When Pb4SSe2Te (R3m, #160) (ordering with R3m symmetry, 30% of pairs unlike) is calculated with DFT-PBEsol, the calculated band gap is 0.29 eV. We ran DFT (LDA) on ZrRhAl5 (P4/mmm) (-1.6% biaxial strain in the (100) plane) and found that its calculated band gap is 0.00 eV. When PdNbSi (Pnma, #62) ((010) plane strained biaxially by -2.4%) is calculated with DFT-HSE06, the calculated band gap is 0.00 eV. We ran optB86b-vdW+SOC on Al10WMo (P312, #149) and found that its calculated band gap is 0.00 eV. When V5Hf4 (I4/mmm, #139) is calculated with r2SCAN-L, the calculated band gap is 0.00 eV. When ScAs (scandium monoarsenide) (P63/mmc, #194) is calculated with DFT-HSE06, the calculated band gap is 0.00 eV. In experiments on ScAs (Fm-3m), the band gap is 0 eV (metallic, no gap). When vacancy-ordered double perovskite Rb2SeBr6 (Fm-3m) (at 2 GPa) is calculated with mTASK, the calculated band gap is 2.48 eV. When NiRh2Cs2S4 (Cmme, #67) ((001) plane strained biaxially by -2.4%) is calculated with DFT-HSE06, the calculated band gap is 0.64 eV. When TiHf2SiO8 (Cmm2, #35) ((001) plane strained biaxially by -3%, remaining dimensions unchanged) is calculated with DFT-HSE06, the calculated band gap is 3.93 eV. We ran rSCAN on TiSnF6 (Fm-3m, #225) and found that its calculated band gap is 2.63 eV. When AlIn5P3Sb3 (Amm2, #38) (+1.6% uniaxial deformation along [010]) is calculated with DFT-PBEsol, the calculated band gap is 0.00 eV. We ran DFT-r2SCAN on NbTaK2O6 (R3m, #160) and found that its calculated band gap is 2.63 eV. In experiments on KTa0.5Nb0.5O3 (alloy), the band gap is 3.6 eV. When NaLaTa2O6 (Fm-3m) is calculated with DFT (LDA), the calculated band gap is 0.00 eV. We ran DFT-HSE06 on Cd3Mg2S2Te3 (R3m, #160) (lattice parameters set to Mg2Zn3S2Te3 values) and found that its calculated band gap is 1.42 eV. When CSe2 (carbon diselenide) (P42/mnm, #136) is calculated with r2SCAN+D4, the calculated band gap is 2.51 eV. When Bi2Te3 (bismuth(III) telluride) (C2/m, #12) is calculated with vdW-DF2, the calculated band gap is 0.53 eV. Experimentally, Bi2Te3 (tellurobismuthite, R-3m) has a band gap of 0.15 eV. When SrZrO3 (strontium zirconium oxide) (Cmcm, #63) (shear strain of +1.8% between the [100] and [001] directions) is calculated with DFT-PBEsol, the calculated band gap is 3.52 eV. We ran DFT-HSE06 on TiNi5 (C2/m) and found that its calculated band gap is 0.00 eV. When Ni2NbMg (Fm-3m, #225) is calculated with DFT-HSE06, the calculated band gap is 0.00 eV. When β-TaNO (shear strain of +0.75% between the [001] and [010] directions) is calculated with r2SCAN0, the calculated band gap is 4.18 eV. Experiment gives unstrained TaNO (P21/c) a band gap of 2.5 eV (approximate value). We ran PBEsol+D3 on C9H5N (P-1, #2) (at p = 2 GPa) and found that its calculated band gap is 2.77 eV. When Al3GaTi2 (R-3m, #166) is calculated with PBEsol+DMFT, the calculated band gap is 0.00 eV. We ran DD-r2SCANH on CsSbF4 (cesium tetrafluoroantimonate) (C2, #5) (lattice parameters set to CsAsF4 values) and found that its calculated band gap is 7.89 eV. We ran r2SCAN+D3(BJ) on AgBC4PN3 (R3m) (+2.4% uniaxial strain along [11-20]) and found that its calculated band gap is 4.05 eV.